Simulation summary

At the TPSS level, orthorhombic TiWSi4 (Amm2, no. 38) (-3.6% biaxial strain in the (001) plane, other dimensions held) shows a density of states within about 0.2 eV of the Fermi level of 0.519 states/eV per atom, an energy relative to the unstrained cell of 49.69 meV/atom and a mean in-plane stress, positive in tension of -17.10 GPa.
According to DFT-PBE, AuCu3-type lanthanum tristannide has a shear modulus (Hill average) of 27.44 GPa, a Young's modulus (Hill average) of 70.61 GPa, an elastic constant C11 of 80.59 GPa, an elastic constant C12 of 42.43 GPa, an elastic constant C44 of 35.01 GPa and a Drude plasma energy (mean over directions) of 6.807 eV. As measured, LaSn3 (Pm-3m) has a Young's modulus of 64 GPa (nanoindentation), a C11 of 70.5 GPa (295 K, inelastic neutron scattering), a C12 of 42 GPa (295 K, inelastic neutron scattering) and a C44 of 33.5 GPa (295 K, inelastic neutron scattering).